According to DFT (r2SCAN), ZrScCu₂Si₂ in P2₁/m, No. 11 has a volume per atom of 15.5 Å³/atom. According to DFT-PBEsol, BeCaTe₂ in I4̄2d, No. 122 (remark: doubtful: it relaxed to a cell whose proportions differ from the given one's by over 8%) has a volume per atom of 27.2 Å³/atom. According to SevenNet-l3i5 (machine-learned potential), bixbyite In2O3 in Ia-3 (-1.5% biaxial strain in the (111) plane) has a volume per atom of 13.4 Å³/atom. Measurements on unstrained In2O3 (Ia-3) find a volume of 12.94 Å³/atom (diffraction). According to hybrid DFT (HSE06), ZnTe in P6422 has a volume per atom of 26.1 Å³/atom. As measured, ZnTe (F-43m) has a volume of 28.22 Å³/atom (diffraction). According to DFT-PBEsol, Cs2ThBr6 in Fm-3m has a volume per atom of 38.3 Å³/atom. According to DFT (r2SCAN), Sr₂TeSeV₄O₁₆ in C2/m, No. 12 (uniaxially strained by +0.5% along [100]) has a volume per atom of 15.2 Å³/atom. According to DFT-PBEsol, CrAu₂ in Pnma, No. 62 (at 6 GPa) has a volume per atom of 15.5 Å³/atom. At the r²SCAN+SOC level, Ir₈Li₃ZnGe₄ in I4/mmm, No. 139 shows a volume per atom of 13.2 Å³/atom. According to MACE-MPA-0 (machine-learned potential), Mg₂SeTe in Pmc2₁, No. 26 (Pm chemical order, 67% hetero-pairs) has a volume per atom of 30.5 Å³/atom. At the r²SCAN-L level, neptunium tribromide in P6₃/m, No. 176 shows a volume per atom of 30.2 Å³/atom. Experiment gives it a volume of 29.73 Å³/atom (diffraction). According to PET-MAD-S 1.6 (machine-learned potential), Al₇PAs₂Sb₄ in R3m, No. 160 has a volume per atom of 26.2 Å³/atom. At the DFT (r2SCAN) level, WTi₂Al₃ in Amm2, No. 38 (uniaxially strained by -2.4% along [001]) shows a volume per atom of 15.6 Å³/atom. At the DFT (r2SCAN) level, KBaP in F4̄3m, No. 216 (-1.2% (110) biaxial strain) shows a volume per atom of 36.6 Å³/atom. According to DFT (r2SCAN), Y₂FeC in Immm, No. 71 (AFM stacking of FM (110) layers) has a volume per atom of 21.4 Å³/atom. According to optB88-vdW, CoAlCl6 in C2 has a volume per atom of 20.7 Å³/atom. According to DFT (r2SCAN), TiRuNi3Al3 in Amm2 has a volume per atom of 12.6 Å³/atom.